Computed values

Calculations on monoclinic Bi4SSeTe4 (Cm, monoclinic) with PBEsol+D3(BJ) yield a hole effective mass m_h* harmonically averaged over directions of 0.060 mₑ.

Calculations on hexagonal V4ZnC2P (P-6m2, hexagonal) (on the lattice of V4AlC2P) with r2SCAN yield a basal-plane resistivity due to electron-phonon scattering at 300 K of 37.91 uOhm cm, a phonon contribution to the c-axis resistivity at 300 K of 36.21 uOhm cm, a λ of 0.260 and an electron mean free path λ (300 K) of 6.180 nm.

Calculations on tetragonal Ba2Ag2SeTeBr2 (P4mm, tetragonal) with PET-MAD-S 1.6+D3(BJ) (machine-learned potential) yield an E_form of -1.59 eV/atom.

Calculations on PdPbF6 (R-3) (-2% biaxial strain in the (0001) plane) with HSE12s+SOC (remark: doubtful: it relaxed to a cell whose proportions differ from the given one's by over 8%; without LO-TO splitting) yield a top zone-centre optical mode of 596 cm^-1.

Calculations on WAl (P4/nmm) with sX-LDA yield a calculated E_gap of 0.00 eV.

Calculations on orthorhombic Ni4AuCuSn2 (Amm2, orthorhombic) with PBEsol yield a compression modulus of 171 GPa.

With r2SCAN, we obtain for Na2TeF6 (P-31m) (remark: doubtful) a hole effective mass m_h* harmonically averaged over directions of 2.648 mₑ.

With PBEsol, we obtain for InGaAlSb3 (Pmm2) a lowest zone-center optical phonon frequency (negative if imaginary) of 34.91 cm^-1, a directionally averaged lattice thermal conductivity κ_L at 300 K of 11.67 W m-1 K-1 and an average lattice thermal conductivity of the isotopically pure crystal at 300 K of 11.75 W m-1 K-1.

With vdW-DF2, we obtain for Tl2O2ClI (Pmm2) a density of states within about 0.4 eV of the Fermi energy of 0.234 states/eV per atom.

Calculations on wurtzite boron arsenide (P63mc, hexagonal) with PBEsol yield a calculated E_gap of 1.01 eV. Measurements on BAs (zincblende, F-43m) find a band gap of 1.82 eV.

With HISS, we obtain for trigonal Al3BN2As2 (P3m1, trigonal) a lowest zone-center optical phonon frequency (negative if imaginary) of 67.79 cm^-1.

With HSE06, we obtain for cubic Au3Cd (Pm-3m, cubic) (remark: doubtful: it includes the strain energy of another functional's geometry) an E_form of -0.14 eV/atom.

Calculations on tetragonal tungsten(VI) oxide (P4/nmm, tetragonal) (+4.5% shear strain between [001] and [110]) with PBEsol yield a calculated E_gap of 0.56 eV. In the lab, unstrained WO3 (P21/c) shows a band gap of 2.7 eV (indirect).

With r2SCAN, we obtain for tetragonal ZrTi2Al2 (P4/mbm, tetragonal) a density of states within about 0.2 eV of the Fermi energy of 1.000 states/eV per atom.

With HSE06, we obtain for hexagonal tin(II) sulfide (P63mc, hexagonal) a calculated E_gap of 0.74 eV. Experimentally, SnS (α, herzenbergite) has a band gap of 1.1 eV (bulk).

With r2SCAN+D3(BJ), we obtain for monoclinic BiSbAlS4Cl (Cm, monoclinic) (on the lattice of BiSbAlS4Br) a lowest zone-center optical phonon frequency (negative if imaginary) of 47.29 cm^-1.

Calculations on TeSeO6 (R-3) (-1.2% uniaxial strain along [0001]) with PBEsol yield a lowest zone-center optical phonon frequency (negative if imaginary) of 210.1 cm^-1.

With HSE06, we obtain for trigonal cesium hexachlorozirconate (P-3m1, trigonal) a calculated E_gap of 5.00 eV. As measured, Cs2ZrCl6 (Fm-3m) has an optical gap of 4.77 eV (nanostructure, UV-visible absorption onset).

Calculations on monoclinic Ag2Ga2GeO6 (C2/m, monoclinic) (at 9 GPa) with OFR2 yield a calculated E_gap of 1.14 eV.

With r2SCAN, we obtain for orthorhombic Ba4In5GaSi2 (Imm2, orthorhombic) a density of states within about 0.4 eV of the Fermi energy of 0.465 states/eV per atom and a maximum zone-centre vibrational frequency of the computational cell of 260.5 cm^-1.

Calculations on Ga2AlNP2 (I-4m2) with PBEsol (remark: without LO-TO splitting) yield a top zone-centre optical mode of 514 cm^-1.

With HSE06, we obtain for monoclinic NaLiCdO2 (C2/m, monoclinic) (+2.25% biaxial strain in the (001) plane, other dimensions held) a lowest zone-center optical phonon frequency (negative if imaginary) of 54.05 cm^-1.

Calculations on tetragonal HfNiGe2 (P4/nmm, tetragonal) with r2SCAN (remark: without LO-TO splitting) yield a top zone-centre optical mode of 267 cm^-1.

Calculations on orthorhombic selenium(IV) oxide (Ima2, orthorhombic) with PBEsol yield a D_calc of 3.679 g/cm^3, a nearest-neighbor distance averaged over all atoms of 1.687 Å, a lattice parameter a of 6.643 Å, a b-axis lattice constant of 13.97 Å, a lattice constant c of 4.317 Å and a mean distance between the Se site and its first-shell neighbors of 1.937 Å. In the lab, SeO2 (downeyite, P42/mbc) shows a density of 4.15 g/cm³.